formula  space group  case  experiment  theory  remark  heat of formation [eV per atom]
LuScTi₂O₇  No. 5  -  -  PBE  doubtful: it includes the strain energy of another functional's geometry  -3.30
ordered In₀.₆Ga₀.₄Sb  No. 5  -  -  PBEsol  -  -0.09
GaB₃SbP₃  No. 160  -  -  PBEsol  -  0.02
ordered Zr₀.₅Ti₀.₅Si₂  No. 38  -  -  PET-OMat-S (machine-learned potential)  -  -0.59
Ta₂NbC₃  No. 164  -  -  PBEsol  doubtful: it includes the strain energy of another functional's geometry  -0.66
Mg₆P₂SbAs  No. 12  -  -  PBEsol  -  -0.40
Si3GeSn2  P3m1  -  -  LDA  doubtful: it includes the strain energy of another functional's geometry  0.16
MgZnRh₄O₈  No. 216  -  -  SevenNet-l3i5 (machine-learned potential)  -  -1.07
Bi2P2Te2S  P2/m  -  -  SevenNet-l3i5 (machine-learned potential)  doubtful: it relaxed to a cell whose proportions differ from the given one's by over 8%  0.08
Ti4Ta2MoWSi8  Amm2  -  -  LDA  doubtful: it includes the strain energy of another functional's geometry  -0.42
boehmite (HAlO₂)  No. 36  -  formation enthalpy -996.1 kJ/mol (calorimetry)  PBE+D3(BJ)  -  -2.34
Ga₄PAs₂Sb  No. 111  -  -  PBEsol  -  -0.25
Nb2AsP  Pmm2  -  -  PBE  doubtful: it includes the strain energy of another functional's geometry  -0.82
ZrSiGe2O8  P2/m  -  -  LDA  doubtful: it includes the strain energy of another functional's geometry  -2.64
Ga2TeSe  P3m1  -  -  PBE+D3(BJ)  -  -0.42
SnSi₄GeC₄  No. 8  -  -  PBE  -  0.20
CoNiGeSi  No. 26  -  -  PBEsol  -  -0.47
VMoNi₄  No. 12  -  -  PET-OMat-S (machine-learned potential)  -  -0.16
Y₃AlF₁₂  No. 229  -  -  r²SCAN  -  -4.22
HfSnS₂Se₂  No. 6  nanosheet, 1 monolayer  -  PBE+D3(BJ)  -  -0.85
Sn₅PbS₄Se₂  No. 38  -  -  PBE  -  -0.44
Nb₅CrGa₂  No. 115  -  -  PET-OMat-S (machine-learned potential)  -  -0.10
CdI2-type HfS₂  -  nanosheet, 1 monolayer  -  vdW-DF-cx  doubtful: it includes the strain energy of another functional's geometry  -1.73
Sb₈Te₄SeS₇  No. 6  -  -  r2SCAN+rVV10  doubtful: it includes the strain energy of another functional's geometry  -0.24
chalcopyrite CuInTe₂  -  -  formation enthalpy -107.1 kJ/mol, or -0.2775 eV/atom  PBEsol  -  -0.21
Fe2PtNi  Pmmm  -  -  PBE  -  -0.16
MoReS₄  No. 12  -  -  PBE+D3(BJ)  -  -0.71
InVC₂  No. 160  -  -  rSCAN  doubtful: it includes the strain energy of another functional's geometry  0.50
ZnScGaO4  Imma  -  -  PBEsol  doubtful: it includes the strain energy of another functional's geometry  -2.40
SnGeSb2Te5  Cm  -  -  MACE-MPA-0 (machine-learned potential)  -  -0.14
Hf₂TiSe₆  No. 12  nanosheet, 1 monolayer  -  r2SCAN+rVV10  doubtful: it includes the strain energy of another functional's geometry  -1.39
GeSnSi4N8  Pm  -  -  PBE  -  -0.56